Calculated properties

As measured, unstrained C8H12N4 (P-1) has a volume of 9.86 Å³/atom (183 K, diffraction). PET-OMat-S+D3(BJ) (machine-learned potential) gives C8H12N4 (P-1, no. 2) (uniaxial strain ∥ [001]: +2.4%) a volume of 9.3 Å³/atom.
SevenNet-l3i5+D3(BJ) (machine-learned potential) predicts that CdSbO2F (P21/m, no. 11) (uniaxial strain ∥ [010]: -1%) has a volume of 15.6 Å³/atom.
DFT (r2SCAN) predicts that Hf7Rh6 (R-3m, no. 166) has a volume of 17.5 Å³/atom.
rev-vdW-DF2 predicts that Na4SrTe2F2 (P4/mmm, no. 123) (under an applied pressure of 4 GPa) has a volume of 23.9 Å³/atom.
PET-OMat-S (machine-learned potential) gives CsRbZn2SbP (P-3m1, no. 164) a volume of 32.4 Å³/atom.
PET-OMAD-S+D3(BJ) (machine-learned potential) predicts that gamma-InSe (R3m) (-1% uniaxial strain along [1-100]) has a volume of 27.2 Å³/atom.
r²SCAN+D3(BJ) predicts that Ti2Ta2Se7Te (Pm, no. 6) has a volume of 22.7 Å³/atom.
MACE-MPA-0 (machine-learned potential) predicts that LaLu5IrSe2 (Amm2, no. 38) has a volume of 24.8 Å³/atom.
rev-vdW-DF2 gives ScGe2SbTe5 (P3m1, no. 156) a volume of 29.2 Å³/atom.
r²SCAN+D3(BJ) predicts that H4Hg2N2BrCl (Pmm2) has a volume of 15.8 Å³/atom.
DFT (r2SCAN) gives La4NiO8 (Cmmm, no. 65) (uniaxial strain ∥ [001]: +1%) a volume of 13.8 Å³/atom.
When C20H10N4O2 (P-1) is measured, the volume is 10.30 Å³/atom (296 K, diffraction). PET-OMat-S+D3(BJ) (machine-learned potential) gives C20H10N4O2 (P-1) a volume of 9.9 Å³/atom.
vdW-DF3-opt1 predicts that Sc4ZrAg5 (P4/mmm, no. 123) has a volume of 19.4 Å³/atom.
As measured, C18H12N6NiS4 (P-1) at ambient pressure has a volume of 12.44 Å³/atom (100 K, diffraction). DFT-LDA gives C18H12N6NiS4 (P-1, no. 2) (under an applied pressure of 4 GPa) a volume of 9.9 Å³/atom.
hybrid DFT (HSE06) gives RbNaZnSe2 (C2/c, no. 15) a volume of 29.3 Å³/atom.
PET-OMat-S (machine-learned potential) predicts that Ta5C3P2 (R-3m, no. 166) (uniaxial strain ∥ [0001]: -3%) has a volume of 13.0 Å³/atom.